Al1 Cu1 S1 Se1 (I212121) by DD-r2SCANH -> calculated bandgap 2.92 eV
Ba1 Ni1 O8 Si2 Sr2 (P-3m1) by GGA-PBEsol -> lowest optical phonon frequency at Γ (imaginary shown as negative) 21.57 cm^-1
ordered Ti0.25Zr0.75 (Pm-3m) by GGA-PBEsol -> bulk resistivity at room temperature 38.8 μΩ-cm
Li2ThPbSe4 (P2/m) by GGA-PBEsol -> transverse acoustic velocity vT in polycrystalline form 1.744 km/s, Debye temperature (elastic) 199.4 K
RbInF2Cl2 (P4/mmm) by GGA-PBEsol -> average electron effective mass 0.37 m_e
Bi1 Cu1 F1 Sr1 (P4/nmm) by r²SCAN -> theoretical density 7.248 g/cm3, average nearest-neighbor distance ⟨dNN⟩ 2.591 angstrom, unit-cell edge length a 4.071 angstrom, unit-cell edge length c 10.48 angstrom, average Bi-site bond length (4 nearest neighbors) 2.706 angstrom
Br6 In1 K2 Tl3 (C2) by AM05 -> calculated bandgap 2.60 eV
Bi1 Lu2 Te1 (R-3m) by GGA-PBEsol -> theoretical density 10.31 g/cm3, average nearest-neighbor distance ⟨dNN⟩ 3.022 angstrom, unit-cell edge length a 4.285 angstrom, unit-cell edge length c 20.85 angstrom, average Lu-site bond length (6 nearest neighbors) 3.023 angstrom
Hf1 Mg1 Pd2 (Fm-3m), (111) in-plane biaxial strain of +1% by r²SCAN -> atomic volume 17.2 Å³ per atom
Nb1 Ni3 (Pm-3m) by LDA -> atomic volume 11.8 Å³ per atom [experiment: Nb1 Ni3 (Pmmn): volume 12.32 Å³/atom (diffraction)]
Ag1 Cu1 La1 Sc1 (F-43m) by MGGAC -> D(E) averaged from about 0.2 eV below to about 0.2 eV above EF 0.857 states/eV per atom
ordered Mg0.75Zn0.25O (P3m1), (0001) in-plane biaxial strain of +0.75% by PET-OMat-S (machine-learned potential) -> atomic volume 12.4 Å³ per atom
Ag3Sn (Pm-3m) by r²SCAN -> atomic volume 18.9 Å³ per atom [experiment: Ag3Sn (Pmmn): volume 18.49 Å³/atom (diffraction)]
Al4PAs3 (P-4m2), +1% biaxial strain in the (001) plane by WC -> calculated bandgap 1.25 eV
SiSe2 (P6322) by N12 -> calculated bandgap 0.26 eV [experiment: SiSe2 (phase not stated): band gap 2.4 eV]
ordered Sn0.75Ge0.25S2 (C2) by WC (remark: doubtful: it includes the strain energy of another functional's geometry) -> excess enthalpy over a mechanical mixture of I-42d GeS2 and I-42d SnS2 -0.765 meV atom⁻¹